In the lab, CuGeO3 (Pmma) shows a volume of 11.95 Å³/atom (diffraction). When copper germanate (CuGeO$_3$) in R3c is calculated with SevenNet-l3i5 (machine-learned potential), the volume is 9.9 Å³ per atom. We ran r2SCAN on TaMoCN in P3m1 and found that its volume is 10.7 Å³ per atom. When TiCrAlC in P$\bar{3}$m1 is calculated with r2SCAN, the volume is 12.3 Å³ per atom. When Ni$_2$Cu in P$\bar{3}$m1 ((0001) biaxial strain, ε = +1.5%) is calculated with EAM (force field), the volume is 11.4 Å³ per atom. When ScSiSe3 in R-3 is calculated with HSE06+D3, the volume is 24.9 Å³ per atom. When PtAl3 in P63/mmc is calculated with r2SCAN, the volume is 15.7 Å³ per atom. When Ti$_8$Rh in I4/mmm (at p = 12 GPa) is calculated with SOGGA11, the volume is 15.8 Å³ per atom. In the lab, TiSe2 (P-3m1) shows a volume of 21.80 Å³/atom (diffraction). When titanium diselenide (TiSe$_2$) in P6$_3$mc is calculated with rev-vdW-DF2, the volume is 21.9 Å³ per atom.